The (101) surface of L10 NiFe (P4/mmm) (10.3 Å film) was studied in DFT-PBEsol, where its net moment equals 1.68 μB/atom.
A free-standing 2D crystal of Cl1 I1 Ni1 (No. 160) (3 monolayers) was studied in HSE03 (remark: doubtful: the run may have ended in a false, metastable or unconverged electronic or spin state), where its net moment equals 0.67 μB/atom.
Within rev-vdW-DF2, rhombohedral CrCl₃ is found to have a net moment of 0.75 μB/atom. In experiments on it, the saturation moment per atom is 0.75 μB (rhombohedral low-temperature phase, in a saturating field, 2 K, magnetization).
Within DFT (LDA), a (110)-oriented surface of B2 CoSi (thickness t = 7.8 Å) is found to have a net moment of 0.00 μB/atom.
A (11-20)-oriented surface of intermetallic CoAl₂ (No. 164) (thickness t = 5.5 Å) was studied in DFT-PBEsol, where its net moment equals 0.28 μB/atom.
Within DFT-r2SCAN, a (110)-oriented surface of iron cobalt boride Fe₃CoB₂ (No. 42) (thickness t = 3.6 Å) is found to have a net moment of 1.54 μB/atom.
Within DFT-PBE, Ca1 O6 Ru1 Sc1 Sr1 (No. 146) is found to have a net moment of 0.30 μB/atom.
Within DFT (LDA), a (111)-oriented surface of L12 MnNi₃ (No. 221) (thickness t = 4.1 Å) is found to have a net moment of 1.40 μB/atom.
Within DFT-PBE, a (010)-oriented surface of iron cobalt boride FeCoB₂ (No. 38) (thickness t = 5.7 Å) is found to have a net moment of 0.46 μB/atom.
the vanadium chromium fluoride VCrF₆ (No. 148) was studied in DFT (LDA), where its net moment equals 0.62 μB/atom.
Ba1 Cu1 O6 Sr1 W1 (No. 82) was studied in vdW-DF-cx (remark: doubtful: it relaxed to a cell whose proportions differ from the given one's by over 8%), where its net moment equals 0.00 μB/atom.
Within DFT (LDA), hexagonal MnNiGe (P63/mmc) is found to have a net moment of 0.86 μB/atom.
Within PW91, Fe1 H4 Mn1 O4 (No. 10) (remark: not the ground state) is found to have a net moment of 0.90 μB/atom.
Within PW91, intermetallic Fe₅CoRhPd₃ (No. 99) is found to have a net moment of 1.82 μB/atom.
The (11-20) surface of NaGdSSe (R3m) (8.1 Å film) was studied in DFT-PBEsol, where its net moment equals 1.75 μB/atom.
Within rev-vdW-DF2, Cl1 Cr1 P1 (No. 156) is found to have a net moment of 0.67 μB/atom.